DFT results

Formula & Symmetry & System & Functional & Remark & Result & observed \\
\hline
gallium phosphide (110) & - & slab thickness = 13.5 Å & HSE06@PBE & - & ionization potential 5.74 eV & ionisation energy 6.01 eV ((110) face) \\
cubic cesium lithium molybdate & - & Pb$_{Li}$ center, substituted fraction x = 1/4 & PBEsol & doubtful & net spin moment of the cell 0.334 μB; largest spin moment on one atom 0.027 μB & - \\
cotunnite-type SrH2 & Pnma & La substituting for Sr, 1 in 8 & r2SCAN+D4 & doubtful & net spin moment of the cell 0.276 μB; largest spin moment on one atom 0.056 μB & - \\
Ti3CN2 & Cmmm & - & PET-MAD-S 1.6 (machine-learned potential) & - & shear modulus (Hill average) 168.0 GPa; Young's modulus (Hill average) 412.4 GPa; Poisson's ratio (Hill average) 0.228; longitudinal speed of sound in a polycrystal 9.569 km/s; transverse speed of sound in a polycrystal 5.683 km/s; elastic Debye temperature 876.4 K & - \\
tetragonal HfZrGe$_2$O$_8$ & No. 82 & - & PBE & doubtful: it includes the strain energy of another functional's geometry & formation energy -2.54 eV/atom & - \\
monoclinic Mo$_3$S$_4$SeTe & No. 8 & Se$_{S}^{×}$ center (site 2 of 4), 27-atom supercell, elemental reference states & optB88-vdW & doubtful: it includes the strain energy of another functional's geometry & formation energy 0.80 eV & - \\
cubic Ga$_4$As$_3$N & No. 215 & As$_{Ga}^{×}$ center, 32-atom supercell, elemental reference states & PBE & - & formation energy 0.94 eV & - \\
triclinic Al$_{10}$Sb$_5$PAs$_4$ & No. 1 & - & PBEsol & - & mean distance from Sb to its 4 nearest neighbours 2.645 Å & - \\